Simulation summary

Within RPBE, Ni5Lu [No. 191] is found to have a calculated bandgap energy of 0.00 eV. Measurements on ZrO2 (P21/c) find a = 5.148, b = 5.203, c = 5.316 Å (on the paper's own axes). Measurements on unstrained ZrO2 (monoclinic, P21/c) find a density of 5.7 g/cm³ (given as specific gravity). m-zirconia (+1% uniaxial strain along [001]) was studied in PBEsol, where its lattice constant a equals 5.132 Å, its b-axis length equals 5.194 Å, its c lattice constant equals 5.350 Å, its density equals 5.824 g/cc, its mean nearest-neighbour (NN) spacing equals 2.081 Å and its shortest Zr–X distance (X in the first shell) equals 2.046 Å. CeNi4Ge [Cmmm] was studied in PBE, where its density equals 8.613 g/cc, its mean nearest-neighbour (NN) spacing equals 2.509 Å, its lattice constant a equals 5.058 Å, its b-axis length equals 8.354 Å, its c lattice constant equals 4.083 Å and its ⟨dNN⟩ (Ge site, 8-fold coordination) equals 2.462 Å. Au2PtNi [No. 187] was studied in r2SCAN, where its density of states within about 0.2 eV of the Fermi energy equals 0.707 states/eV per atom, its mean magnitude of the group velocity on the Fermi surface equals 5.028 10⁵ m/s, its electron spin polarization in an energy window around EF equals -50.70 % and its largest on-site spin moment equals 0.843 μB. In experiments on unstrained ZnSe (P63mc), the volume is 22.39 Å³/atom (diffraction). Within PBE, wurtzite ZnSe [P63mc] (+1.6% uniaxial strain along [0001]) is found to have a mean atomic volume of 23.8 Å^3/atom. Within PBEsol, nickel tantalate [No. 2] (+1% biaxial strain in the (001) plane) is found to have a net spin moment of 0.22 μB per atom. TiMg2SiO6 [No. 146] (-1.2% uniaxial strain along [11-20]) was studied in PBEsol, where its avg. transverse strain εT equals 0.344 %. LaAsIn2O6 [No. 164] was studied in MACE-MPA-0+D3(BJ) (machine-learned potential), where its elastic constant C44 equals 51.05 GPa, its isotropic Poisson ratio (VRH) equals 0.344, its polycrystalline longitudinal elastic wave velocity vl equals 5.352 km s⁻¹, its transverse sound velocity vt of the polycrystalline aggregate equals 2.610 km s⁻¹ and its θD from elastic constants equals 356.3 K. Y4SiO8 [No. 12] (at 1.5 GPa) was studied in vdW-DF-C09, where its electron band mass equals 0.56 m_0. Within r2SCAN, IrPdRuSi6 [No. 156] (remark: doubtful: it includes the strain energy of another functional's geometry) is found to have a ΔHf of -0.34 eV/atom. CuPt-ordered GaInSb2 [No. 160] was studied in PBE, where its mean atomic volume equals 33.1 Å^3/atom. In experiments on unstrained InAs (F-43m), the volume is 27.79 Å³/atom (diffraction). indium arsenide (+1.5% biaxial strain in the (110) plane) was studied in GFN1-xTB (tight binding), where its mean atomic volume equals 28.5 Å^3/atom.